Task: estimate the DFT-r2SCAN result for intermetallic Ba$_{2}$Au$_{3}$ in R-3m, no. 166 (remark: metallic, and in good metals electrons carry most of the heat).
Answer: electronic contribution to the thermal conductivity at room temperature (Wiedemann–Franz law) 22 W/m-K, K/μ 2.55, compressional wave velocity 2.57 km s⁻¹, transverse sound velocity 1.30 km s⁻¹, average sound velocity 1.46 km s⁻¹, Θ$_{D}$ 137 K and minimum lattice thermal conductivity κ$_{min}$ 0.28 W/m-K

Task: estimate the DFT-r2SCAN result for the lutetium tin carbide Lu$_{3}$SnC in Pm-3m, no. 221 (remark: metallic, and in good metals electrons carry most of the heat).
Answer: electronic contribution to the thermal conductivity at room temperature (Wiedemann–Franz law) 25 W/m-K, K/μ 1.25, compressional wave velocity 4.41 km s⁻¹, transverse sound velocity 2.74 km s⁻¹, average sound velocity 3.02 km s⁻¹, Θ$_{D}$ 325 K and minimum lattice thermal conductivity κ$_{min}$ 0.72 W/m-K

Task: estimate the DFT-r2SCAN result for Ti3AlCN in P-3m1 (remark: metallic, and in good metals electrons carry most of the heat).
Answer: electronic contribution to the thermal conductivity at room temperature (Wiedemann–Franz law) 15 W/m-K, K/μ 1.30, compressional wave velocity 9.01 km s⁻¹, transverse sound velocity 5.55 km s⁻¹, average sound velocity 6.12 km s⁻¹, Θ$_{D}$ 790 K and minimum lattice thermal conductivity κ$_{min}$ 2.1 W/m-K
Experiment gives Ti3AlCN (312 MAX phase, P63/mmc) a transverse speed of sound of 5514 m/s. Experiment gives Ti3AlCN (alloy, P63/mmc) a longitudinal speed of sound of 9.092 km/s (99% dense, resonant ultrasound spectroscopy) and a Debye temperature of 685 K (calorimetric, low-temperature specific heat).

Q: What does DFT-r2SCAN give for LaCrAsO in P4/nmm (remark: metallic, and in good metals electrons carry most of the heat)?
A: The electronic thermal conductivity at room temperature from the Wiedemann–Franz law (PBEsol) is 8.1 W/m-K, the K/μ is 2.14, the compressional wave velocity is 4.54 km s⁻¹, the transverse sound velocity is 2.44 km s⁻¹, the average sound velocity is 2.72 km s⁻¹, the Θ$_{D}$ is 304 K and the minimum lattice thermal conductivity κ$_{min}$ is 0.74 W/m-K.

Q: What does DFT-r2SCAN give for intermetallic LaZn$_{2}$GaAl in Imm2, no. 44 (remark: metallic, and in good metals electrons carry most of the heat)?
A: The electronic contribution to the thermal conductivity at room temperature (Wiedemann–Franz law) is 40 W/m-K, the K/μ is 1.51, the compressional wave velocity is 4.93 km s⁻¹, the transverse sound velocity is 2.93 km s⁻¹, the average sound velocity is 3.24 km s⁻¹, the Θ$_{D}$ is 358 K and the minimum lattice thermal conductivity κ$_{min}$ is 0.82 W/m-K.

Task: estimate the DFT-r2SCAN result for intermetallic CaLaIrZn in Amm2, no. 38 (remark: metallic, and in good metals electrons carry most of the heat).
Answer: electronic contribution to the thermal conductivity at room temperature (Wiedemann–Franz law) 18 W/m-K, K/μ 2.34, compressional wave velocity 3.58 km s⁻¹, transverse sound velocity 1.87 km s⁻¹, average sound velocity 2.09 km s⁻¹, Θ$_{D}$ 214 K and minimum lattice thermal conductivity κ$_{min}$ 0.48 W/m-K

Q: What does DFT-r2SCAN give for intermetallic SrNiIrZn in R3m, no. 160 (remark: metallic, and in good metals electrons carry most of the heat)?
A: The electronic contribution to the thermal conductivity at room temperature (Wiedemann–Franz law) is 35 W/m-K, the K/μ is 2.61, the compressional wave velocity is 3.90 km s⁻¹, the transverse sound velocity is 1.97 km s⁻¹, the average sound velocity is 2.21 km s⁻¹, the Θ$_{D}$ is 241 K and the minimum lattice thermal conductivity κ$_{min}$ is 0.59 W/m-K.

Q: What does DFT-r2SCAN give for TaMo5 in C2/m (remark: metallic, and in good metals electrons carry most of the heat)?
A: The electronic contribution to the thermal conductivity at room temperature (Wiedemann–Franz law) is 140 W/m-K, the K/μ is 2.20, the compressional wave velocity is 6.07 km s⁻¹, the transverse sound velocity is 3.23 km s⁻¹, the average sound velocity is 3.61 km s⁻¹, the Θ$_{D}$ is 427 K and the minimum lattice thermal conductivity κ$_{min}$ is 1.1 W/m-K.

Task: estimate the DFT-r2SCAN result for intermetallic Hf$_{2}$MoPd in Fm-3m, no. 225 (remark: metallic, and in good metals electrons carry most of the heat).
Answer: electronic contribution to the thermal conductivity at room temperature (Wiedemann–Franz law) 66 W/m-K, K/μ 2.21, compressional wave velocity 4.58 km s⁻¹, transverse sound velocity 2.43 km s⁻¹, average sound velocity 2.72 km s⁻¹, Θ$_{D}$ 310 K and minimum lattice thermal conductivity κ$_{min}$ 0.77 W/m-K

Q: What does DFT-r2SCAN give for the titanium indium carbide Ti$_{3}$InC$_{2}$ in P6$_{3}$/mmc, no. 194 (remark: metallic, and in good metals electrons carry most of the heat)?
A: The electronic contribution to the thermal conductivity at room temperature (Wiedemann–Franz law) is 50 W/m-K, the K/μ is 1.31, the compressional wave velocity is 7.45 km s⁻¹, the transverse sound velocity is 4.58 km s⁻¹, the average sound velocity is 5.05 km s⁻¹, the Θ$_{D}$ is 633 K and the minimum lattice thermal conductivity κ$_{min}$ is 1.6 W/m-K.

Task: estimate the DFT-r2SCAN result for intermetallic LaNiRu in Imma, no. 74 (remark: metallic, and in good metals electrons carry most of the heat).
Answer: electronic contribution to the thermal conductivity at room temperature (Wiedemann–Franz law) 22 W/m-K, K/μ 4.15, compressional wave velocity 4.23 km s⁻¹, transverse sound velocity 1.81 km s⁻¹, average sound velocity 2.04 km s⁻¹, Θ$_{D}$ 234 K and minimum lattice thermal conductivity κ$_{min}$ 0.65 W/m-K

Q: What does DFT-r2SCAN give for intermetallic YCd$_{3}$ in Fm-3m, no. 225 (remark: metallic, and in good metals electrons carry most of the heat)?
A: The electronic contribution to the thermal conductivity at room temperature (Wiedemann–Franz law) is 50 W/m-K, the K/μ is 2.52, the compressional wave velocity is 3.59 km s⁻¹, the transverse sound velocity is 1.83 km s⁻¹, the average sound velocity is 2.05 km s⁻¹, the Θ$_{D}$ is 215 K and the minimum lattice thermal conductivity κ$_{min}$ is 0.50 W/m-K.

Task: estimate the DFT-r2SCAN result for the scandium silicide ScSi in Pnma, no. 62 (remark: metallic, and in good metals electrons carry most of the heat).
Answer: electronic contribution to the thermal conductivity at room temperature (Wiedemann–Franz law) 39 W/m-K, K/μ 1.34, compressional wave velocity 7.98 km s⁻¹, transverse sound velocity 4.88 km s⁻¹, average sound velocity 5.39 km s⁻¹, Θ$_{D}$ 612 K and minimum lattice thermal conductivity κ$_{min}$ 1.4 W/m-K

Task: estimate the DFT-r2SCAN result for the titanium aluminum oxide Ti$_{3}$Al$_{2}$O in P4$_{1}$32, no. 213 (remark: metallic, and in good metals electrons carry most of the heat).
Answer: electronic contribution to the thermal conductivity at room temperature (Wiedemann–Franz law) 6.9 W/m-K, K/μ 1.42, compressional wave velocity 8.40 km s⁻¹, transverse sound velocity 5.07 km s⁻¹, average sound velocity 5.60 km s⁻¹, Θ$_{D}$ 699 K and minimum lattice thermal conductivity κ$_{min}$ 1.8 W/m-K

Task: estimate the DFT-r2SCAN result for the hafnium niobium germanide Hf$_{2}$NbGe in P4/mmm, no. 123 (remark: metallic, and in good metals electrons carry most of the heat).
Answer: electronic contribution to the thermal conductivity at room temperature (Wiedemann–Franz law) 20 W/m-K, K/μ 2.62, compressional wave velocity 4.21 km s⁻¹, transverse sound velocity 2.12 km s⁻¹, average sound velocity 2.38 km s⁻¹, Θ$_{D}$ 266 K and minimum lattice thermal conductivity κ$_{min}$ 0.66 W/m-K

Task: estimate the DFT-r2SCAN result for intermetallic Sc$_{2}$NiRu in P4/mmm, no. 123 (remark: metallic, and in good metals electrons carry most of the heat).
Answer: electronic contribution to the thermal conductivity at room temperature (Wiedemann–Franz law) 110 W/m-K, K/μ 2.10, compressional wave velocity 5.86 km s⁻¹, transverse sound velocity 3.16 km s⁻¹, average sound velocity 3.53 km s⁻¹, Θ$_{D}$ 418 K and minimum lattice thermal conductivity κ$_{min}$ 1.1 W/m-K

Q: What does DFT-r2SCAN give for ordered Hf$_{0.25}$Ti$_{0.75}$N in Cmmm, no. 65 (remark: metallic, and in good metals electrons carry most of the heat)?
A: The electronic contribution to the thermal conductivity at room temperature (Wiedemann–Franz law) is 33 W/m-K, the K/μ is 1.51, the compressional wave velocity is 8.30 km s⁻¹, the transverse sound velocity is 4.92 km s⁻¹, the average sound velocity is 5.45 km s⁻¹, the Θ$_{D}$ is 752 K and the minimum lattice thermal conductivity κ$_{min}$ is 2.2 W/m-K.

Q: What does DFT-r2SCAN give for intermetallic Sc$_{4}$Ir$_{2}$Cu in R-3m, no. 166 (remark: metallic, and in good metals electrons carry most of the heat)?
A: The electronic contribution to the thermal conductivity at room temperature (Wiedemann–Franz law) is 33 W/m-K, the K/μ is 2.82, the compressional wave velocity is 4.73 km s⁻¹, the transverse sound velocity is 2.32 km s⁻¹, the average sound velocity is 2.60 km s⁻¹, the Θ$_{D}$ is 292 K and the minimum lattice thermal conductivity κ$_{min}$ is 0.74 W/m-K.

Task: estimate the DFT-r2SCAN result for the hafnium aluminum silicide Hf$_{2}$AlSi$_{2}$ in Immm, no. 71 (remark: metallic, and in good metals electrons carry most of the heat).
Answer: electronic contribution to the thermal conductivity at room temperature (Wiedemann–Franz law) 33 W/m-K, K/μ 1.68, compressional wave velocity 5.49 km s⁻¹, transverse sound velocity 3.16 km s⁻¹, average sound velocity 3.51 km s⁻¹, Θ$_{D}$ 410 K and minimum lattice thermal conductivity κ$_{min}$ 1.0 W/m-K

Q: What does DFT-r2SCAN give for Mn6YGe6 in P6/mmm (remark: metallic, and in good metals electrons carry most of the heat)?
A: The electronic thermal conductivity at room temperature from the Wiedemann–Franz law (PBEsol) is 10 W/m-K, the K/μ is 1.37, the compressional wave velocity is 5.90 km s⁻¹, the transverse sound velocity is 3.59 km s⁻¹, the average sound velocity is 3.96 km s⁻¹, the Θ$_{D}$ is 483 K and the minimum lattice thermal conductivity κ$_{min}$ is 1.2 W/m-K.

Q: What does DFT-r2SCAN give for Sc2HfAl in P4/mmm (remark: metallic, and in good metals electrons carry most of the heat)?
A: The electronic contribution to the thermal conductivity at room temperature (Wiedemann–Franz law) is 17 W/m-K, the K/μ is 1.64, the compressional wave velocity is 5.09 km s⁻¹, the transverse sound velocity is 2.96 km s⁻¹, the average sound velocity is 3.28 km s⁻¹, the Θ$_{D}$ is 352 K and the minimum lattice thermal conductivity κ$_{min}$ is 0.80 W/m-K.

Q: What does DFT-r2SCAN give for the zirconium germanide ZrGe in Fm-3m, no. 225 (remark: metallic, and in good metals electrons carry most of the heat)?
A: The electronic contribution to the thermal conductivity at room temperature (Wiedemann–Franz law) is 26 W/m-K, the K/μ is 2.18, the compressional wave velocity is 5.30 km s⁻¹, the transverse sound velocity is 2.83 km s⁻¹, the average sound velocity is 3.16 km s⁻¹, the Θ$_{D}$ is 344 K and the minimum lattice thermal conductivity κ$_{min}$ is 0.81 W/m-K.

Q: What does DFT-r2SCAN give for intermetallic TaSn in P2$_{1}$3, no. 198 (remark: metallic, and in good metals electrons carry most of the heat)?
A: The electronic thermal conductivity at room temperature from the Wiedemann–Franz law (PBEsol) is 25 W/m-K, the K/μ is 3.27, the compressional wave velocity is 4.17 km s⁻¹, the transverse sound velocity is 1.94 km s⁻¹, the average sound velocity is 2.19 km s⁻¹, the Θ$_{D}$ is 241 K and the minimum lattice thermal conductivity κ$_{min}$ is 0.61 W/m-K.

Q: What does DFT-r2SCAN give for Zr2S in P63/mmc (remark: metallic, and in good metals electrons carry most of the heat)?
A: The electronic contribution to the thermal conductivity at room temperature (Wiedemann–Franz law) is 14 W/m-K, the K/μ is 1.85, the compressional wave velocity is 6.08 km s⁻¹, the transverse sound velocity is 3.41 km s⁻¹, the average sound velocity is 3.79 km s⁻¹, the Θ$_{D}$ is 413 K and the minimum lattice thermal conductivity κ$_{min}$ is 0.96 W/m-K.

Task: estimate the DFT-r2SCAN result for intermetallic Rh$_{2}$TiSn in I4/mmm, no. 139 (remark: metallic, and in good metals electrons carry most of the heat).
Answer: electronic thermal conductivity at room temperature from the Wiedemann–Franz law (PBEsol) 17 W/m-K, K/μ 2.62, compressional wave velocity 5.54 km s⁻¹, transverse sound velocity 2.79 km s⁻¹, average sound velocity 3.13 km s⁻¹, Θ$_{D}$ 373 K and minimum lattice thermal conductivity κ$_{min}$ 0.99 W/m-K

Q: What does DFT-r2SCAN give for the hafnium zirconium nitride Hf$_{5}$ZrN$_{5}$ in C2/m, no. 12 (remark: metallic, and in good metals electrons carry most of the heat)?
A: The electronic contribution to the thermal conductivity at room temperature (Wiedemann–Franz law) is 20 W/m-K, the K/μ is 1.74, the compressional wave velocity is 5.89 km s⁻¹, the transverse sound velocity is 3.36 km s⁻¹, the average sound velocity is 3.73 km s⁻¹, the Θ$_{D}$ is 477 K and the minimum lattice thermal conductivity κ$_{min}$ is 1.3 W/m-K.

Task: estimate the DFT-r2SCAN result for intermetallic Ru$_{3}$CuAl$_{4}$ in Pmmm, no. 47 (remark: metallic, and in good metals electrons carry most of the heat).
Answer: electronic contribution to the thermal conductivity at room temperature (Wiedemann–Franz law) 120 W/m-K, K/μ 1.65, compressional wave velocity 6.90 km s⁻¹, transverse sound velocity 3.99 km s⁻¹, average sound velocity 4.43 km s⁻¹, Θ$_{D}$ 559 K and minimum lattice thermal conductivity κ$_{min}$ 1.5 W/m-K

Task: estimate the DFT-r2SCAN result for the scandium titanium boride Sc$_{2}$TiB$_{6}$ in P6/mmm, no. 191 (remark: metallic, and in good metals electrons carry most of the heat).
Answer: electronic contribution to the thermal conductivity at room temperature (Wiedemann–Franz law) 66 W/m-K, K/μ 0.96, compressional wave velocity 11.4 km s⁻¹, transverse sound velocity 7.54 km s⁻¹, average sound velocity 8.25 km s⁻¹, Θ$_{D}$ 1160 K and minimum lattice thermal conductivity κ$_{min}$ 3.3 W/m-K

Task: estimate the DFT-r2SCAN result for intermetallic ErNiGa$_{4}$ in Cmcm, no. 63 (remark: metallic, and in good metals electrons carry most of the heat).
Answer: electronic contribution to the thermal conductivity at room temperature (Wiedemann–Franz law) 34 W/m-K, K/μ 1.91, compressional wave velocity 4.52 km s⁻¹, transverse sound velocity 2.51 km s⁻¹, average sound velocity 2.79 km s⁻¹, Θ$_{D}$ 327 K and minimum lattice thermal conductivity κ$_{min}$ 0.82 W/m-K

Task: estimate the DFT-r2SCAN result for the erbium cadmium germanide Er$_{2}$CdGe$_{2}$ in P4/mbm, no. 127 (remark: metallic, and in good metals electrons carry most of the heat).
Answer: electronic contribution to the thermal conductivity at room temperature (Wiedemann–Franz law) 20 W/m-K, K/μ 1.56, compressional wave velocity 4.15 km s⁻¹, transverse sound velocity 2.44 km s⁻¹, average sound velocity 2.71 km s⁻¹, Θ$_{D}$ 289 K and minimum lattice thermal conductivity κ$_{min}$ 0.65 W/m-K

Q: What does DFT-r2SCAN give for intermetallic LaMgNi$_{2}$Ga$_{2}$ in P-3m1, no. 164 (remark: metallic, and in good metals electrons carry most of the heat)?
A: The electronic contribution to the thermal conductivity at room temperature (Wiedemann–Franz law) is 27 W/m-K, the K/μ is 2.20, the compressional wave velocity is 4.70 km s⁻¹, the transverse sound velocity is 2.50 km s⁻¹, the average sound velocity is 2.79 km s⁻¹, the Θ$_{D}$ is 317 K and the minimum lattice thermal conductivity κ$_{min}$ is 0.79 W/m-K.

Task: estimate the DFT-r2SCAN result for Pt4GaSi in P4/mmm (remark: metallic, and in good metals electrons carry most of the heat).
Answer: electronic contribution to the thermal conductivity at room temperature (Wiedemann–Franz law) 250 W/m-K, K/μ 2.97, compressional wave velocity 4.48 km s⁻¹, transverse sound velocity 2.16 km s⁻¹, average sound velocity 2.43 km s⁻¹, Θ$_{D}$ 288 K and minimum lattice thermal conductivity κ$_{min}$ 0.78 W/m-K